Computed values

Q: What does HSE06 hybrid DFT give for Co₆TaSi₆(101̄1) (P6/mmm) (3.6 Å film)?
A: The theoretical energy band gap is 0.00 eV.

Task: estimate the PET-MAD-S 1.6 (machine-learned potential) result for AlAg₄Au₅ (P4/mmm).
Answer: E_f -0.12 eV per atom

Task: estimate the TASK result for Rb2NaHgF6 (I4/m) (remark: doubtful: the average over energy may be far from the value at the Fermi level itself, and can even change the other way).
Answer: density of states within about 0.4 eV of the Fermi energy 0.526 states/eV per atom

Task: estimate the GGA-PBEsol result for Si₄C₃Sn(112̄0) (R3m) (6.6 Å film).
Answer: electron work function 4.75 eV

Task: estimate the GGA-PBEsol result for VF3 (Pnma).
Answer: E_f -2.86 eV per atom
In experiments on VF3 (R-3c), the formation enthalpy is -319 kcal/mol (298 K).

Q: What does EAM (force field) give for Pt₄MoW (P4/mmm)?
A: The K_0 is 198 GPa.

Task: estimate the HSE06+D3(BJ) result for Bi substituting for Sn (next to 4 S and 2 Se) in Hf2Sn2S7Se (Pm) (1 in 4) (remark: doubtful: it includes the strain energy of another functional's geometry).
Answer: substitutional energy 1.21 eV

Task: estimate the r2SCAN meta-GGA result for a slab cut parallel to the (010) plane of Ga₃PtRu₂ (about 13 Å thick ({110} on the underlying cubic axes), with Ir for the outermost Ru).
Answer: density of states within about 0.2 eV of the Fermi energy 0.238 states/eV per atom

Q: What does HSE06 hybrid DFT give for P on the Ge site (site 2 of 7) in Sn₂Si₅Ge₇ (P1) (1 in 14) (remark: doubtful)?
A: The substitutional energy is 0.48 eV.

Q: What does r2SCAN meta-GGA give for ScHfGe₂Sb₂ (Imma)?
A: The cell volume per atom is 21.0 A^3/atom.

Q: What does r²SCAN+SOC give for CoZrGe(001) (P4/nmm) (6.4 Å film)?
A: The density of states within about 0.2 eV of the Fermi energy is 0.318 states/eV per atom, the max. atomic spin moment m_s is 1.039 μB and the maximum on-site orbital magnetic moment (absolute value) is 0.048 μB.

Task: estimate the r2SCAN meta-GGA result for a neutral N-site vacancy (next to 5 Mo and 1 V) in Mo₅VTi₂N₄ (Pmm2) (24-atom cell).
Answer: density of states within about 0.4 eV of the Fermi energy 0.547 states/eV per atom

Q: What does sX-LDA give for a neutral Sb antisite on the Al site (site 2 of 2) in Al₄GaAs₃Sb₂ (I4̄m2) (30-atom cell)?
A: The theoretical width of the largest electronic gap close to E_F is 0.413 eV and the theoretical energy separation between the highest filled and lowest empty states is 0.308 eV.

Task: estimate the HSE06 hybrid DFT result for scheelite-type VScO₄ (I4₁/a).
Answer: theoretical width of the largest electronic gap close to E_F 3.978 eV and theoretical energy separation between the highest filled and lowest empty states 3.978 eV
Measurements on VScO4 (I41/amd) find an optical gap of 3.49 eV (77 K, lowest band of the luminescence excitation spectrum).

Q: What does r2SCAN meta-GGA give for a neutral Se vacancy (next to 1 Hg and 3 Zn) in HgZnSe2 (Pmn21) (32-atom cell, from the pure elements)?
A: The E_f is 2.09 eV.

Q: What does r²SCAN+SOC give for a neutral C-site vacancy (site 3 of 4) in Ta₅Zr₃C₈ (C2/m) (48-atom cell, from the pure elements) (remark: doubtful: it includes the strain energy of another functional's geometry)?
A: The E_f is 0.69 eV.

Q: What does HSE06 hybrid DFT give for NiCo₅Ir(100) (I4mm) (6.3 Å film)?
A: The net magnetization is 1.64 μ_B/atom.

Task: estimate the r²SCAN+rVV10 result for an ultrathin sheet of AlMnTe₄ (P2/m) (2 layers).
Answer: avg. NN distance r_NN 2.711 Å, out-of-plane distance between the outermost atoms 9.262 Å and mean layer spacing 6.075 Å

Q: What does r2SCAN meta-GGA give for Fe substituting for Rh in LaRhIn2 (Cmcm) (1 in 8)?
A: The density of states within about 0.4 eV of the Fermi energy is 0.428 states/eV per atom.

Task: estimate the r2SCAN meta-GGA result for ZnHgMgS₃(010) (Imm2) (4.0 Å film).
Answer: electron affinity χ 3.78 eV

Task: estimate the HSE06 hybrid DFT result for Sb on the Se site in In₂MgSe₄ (Fd3̄m) (3.12% Sb) (remark: doubtful: this method may have relaxed the cell to another structure than the given one).
Answer: theoretical width of the largest electronic gap close to E_F 0.593 eV and theoretical energy separation between the highest filled and lowest empty states 0.593 eV

Q: What does optPBE-vdW give for a neutral Ta-site vacancy (site 1 of 3) in Mo₃Ta₃C₄ (P4mm) (40-atom cell, from the pure elements) (remark: doubtful: it includes the strain energy of another functional's geometry)?
A: The E_f is 4.15 eV.

Task: estimate the TASK result for a neutral H-site vacancy (site 3 of 3) in Mg₂SrH₆ (P4/mmm) (72-atom cell).
Answer: net spin magnetisation per cell 0.999 μB and max. atomic spin moment m_s 0.036 μB

Q: What does GGA-PBEsol give for BiSrBaAt (R3m) (remark: without LO-TO splitting)?
A: The highest Γ-point phonon frequency is 118 cm⁻¹.